Computed values

At the PBEsol level, CuMg₄O₅ (I4/mmm, #139) (+1% equibiaxial strain in (001)) shows an ε⊥ (normal to the (001) plane) of -0.751 %.
According to PBEsol, Li2AuBi (F-43m) has a cell volume per atom of 19 Å³ per atom. When it is measured, the volume is 18.38 Å³/atom (diffraction).
At the PET-OMat-S (machine-learned potential) level, Fe₃Ru₃Lu₂Si₄ (P2/m, #10) shows a heat of formation of -0.6 eV atom⁻¹.
According to PBE+D3(BJ), HgPSe₃ (C2/m, #12) has a d_min(Se–first shell) of 2.198 angstrom and a maximum first-shell Se–neighbour separation r_max of 2.212 angstrom.
At the PET-OMat-S (machine-learned potential) level, HgCdSeTe (P3m1, #156) shows a C44 of 12.03 GPa, a Poisson's ratio νH in the Hill approximation of 0.334, a longitudinal acoustic velocity (polycrystalline average) of 2.933 km s⁻¹, a shear sound speed (polycrystalline) of 1.465 km s⁻¹ and an elastic-constant Debye temperature TD of 151.9 K.
At the PBE level, PbMgSSe (R3m, #160) (-1.6% equibiaxial strain in (11-20)) shows a cell parameter a of 4.002 angstrom, a unit-cell edge length c of 19.97 angstrom, a mass per unit volume of 6.070 g/cm3, a mean nearest-neighbor separation of 2.742 angstrom, a d_min(Se–first shell) of 2.748 angstrom and a maximum first-shell Se–neighbour separation r_max of 3.026 angstrom.
According to PET-OMat-S+D3(BJ) (machine-learned potential), Sn₃HfS₈ (R-3m, #166) ([1-100] axis strained uniaxially by -1%) has an E_strain of 0.451 meV/atom and a σ_uniaxial (tensile > 0) of -0.656 GPa.
At the r2SCAN level, ZrV5CN5 (P3m1) shows a cell volume per atom of 9 Å³ per atom.